1. BGaN2 (R3m): HSE06@PBE calculated energy gap 4.18 eV
2. lanthanum scandium oxide (P3m1), pressure: 4 GPa: PBEsol calculated energy gap 3.61 eV [experiment: LaScO3 (Pnma) at ambient pressure: band gap = 6.0 eV (onset of optical conductivity)]
3. Hg3Zn5Se8 (Pm), +2% biaxial strain in the (001) plane, other dimensions held: PBE avg. NN distance rNN 2.551 Å, minimum first-shell distance around Se 2.488 Å, d_max from Se to its first coordination shell 2.721 Å
4. CHfO4 (Pmmm), pressure: 5 GPa: r2SCAN (remark: doubtful) electronic density of states near the Fermi level (within about 0.4 eV) 0.202 states/eV per atom
5. CdCaCl4, sheet: PBE avg. NN distance rNN 2.695 Å, distance between the outermost atomic planes 2.887 Å, lattice parameter a 4.015 Å, b-axis lattice constant 6.915 Å, mean distance between the calcium site and the 6 closest atoms 2.757 Å
6. BiCuH4 (Cmmm): rev-vdW-DF2 d_max from Cu to its first coordination shell 1.814 Å
7. Cu2S2Sr (I4/mmm), in the unit cell of BaCu2S2: PBEsol C33 110.3 GPa, C44 7.10 GPa, polycrystalline Poisson's ratio ν (Hill average) 0.358
8. diantimony triselenide, free-standing 2D crystal: PBEsol directional harmonic mean hole mass ⟨1/mh*⟩⁻¹ 0.838 m_0
9. AgCuO (F-43m): LDA average electron speed at the Fermi level 1.269 10⁵ m/s
10. Cu3In4Ni5 (P3m1): SevenNet-0 (machine-learned potential) formation energy -0.03 eV per atom
11. AgAuSb2 (Cmmm), pressure: 1.5 GPa: LDA atomic volume 21.2 Å^3/atom
12. antiperovskite Ca3OSn (Pm-3m), +6.75% shear deformation between [001] and [110]: r2SCAN avg. NN distance rNN 2.598 Å, minimum first-shell distance around Ca 2.414 Å, d_max from Ca to its first coordination shell 2.415 Å
13. Ba2Si (Fm-3m): SevenNet-l3i5 (machine-learned potential) softest optical mode frequency at q = 0 (negative if unstable) 48.55 1/cm
14. Cd4ZnHgTe6 (Pm): r2SCAN atomic volume 34.1 Å^3/atom
15. K3PBr6 (Fm-3m): SevenNet-0 (machine-learned potential) (remark: without LO-TO splitting) highest-frequency Γ mode without LO–TO splitting 262 1/cm
16. LiNbSe3 (C2/m): PBEsol formation energy -0.79 eV per atom
17. gallium(III) phosphate (I-4), +1.2% [110] uniaxial strain: PBEsol (remark: doubtful) directional harmonic mean hole mass ⟨1/mh*⟩⁻¹ 4.635 m_0
18. Li2N2O3S3 (C2), +2% [100] uniaxial strain: PET-OMat-S (machine-learned potential) atomic volume 15.1 Å^3/atom
19. ordered W0.5Mo0.5O3 (Pmm2), (001) in-plane biaxial strain of -3%: SevenNet-0 (machine-learned potential) atomic volume 14.3 Å^3/atom
20. Au3Ni (Pm-3m), in the unit cell of Pt3Ni: PBEsol B0 305 GPa
21. low quartz (silicon(IV) oxide), (0001) in-plane biaxial strain of -3%: PET-MAD-S 1.6 (machine-learned potential) (remark: without LO-TO splitting) highest-frequency Γ mode without LO–TO splitting 1117 1/cm [experiment: unstrained SiO2 (P3221): highest zone-centre phonon = 1157 cm⁻¹ (1.5 K, infrared reflectivity fit)]
22. Cl2FLi3 (I4/mmm): PBEsol atomic volume 14.2 Å^3/atom
23. AlAsGaP3 (Imm2): PBE atomic volume 22.3 Å^3/atom
24. Ba2OPbSr (P4/mmm), (001) in-plane biaxial strain of +3.6%: PBE (remark: doubtful) total energy per atom referenced to zero strain 13.04 meV/atom
25. NiSi2VZr (I-4m2): PBEsol mass density 5.899 g/cc, avg. NN distance rNN 2.446 Å, lattice parameter a 3.752 Å, lattice constant c 10.28 Å, mean distance between the nickel site and the 8 closest atoms 2.500 Å
26. AuSn3Zr5 (P63/mcm): SevenNet-l3i5 (machine-learned potential) isotropic shear modulus μ (Hill approximation) 42.43 GPa, E_Hill 112.1 GPa, C11 172.9 GPa, C12 79.27 GPa, C13 67.36 GPa, C33 164.7 GPa
27. Ge2S5SbSc (P3m1): rVV10 atomic volume 22.2 Å^3/atom
28. wolfram (Im-3m): LAK Debye temperature from elastic constants 371.2 K [experiment: Debye temperature = 310 K (3-layer polytype, calorimetric, fitted where Cm = half of 3R)]
29. S5TaV (I4mm): PBEsol formation energy -0.42 eV per atom
30. zinc-blende Sn0.5Ge0.5: PBE transverse wave speed cT in a polycrystalline solid 2.343 km/s, Debye temperature from elastic constants 248.9 K
31. AuGaGeSe4 (I-4), +6.75% shear strain between [001] and [100]: PBE avg. NN distance rNN 2.450 Å, minimum first-shell distance around Ga 2.451 Å, d_max from Ga to its first coordination shell 2.494 Å
32. B2 AuLu (Pm-3m), (001) in-plane biaxial strain of +1%: LAK (remark: doubtful) total energy per atom referenced to zero strain 0.709 meV/atom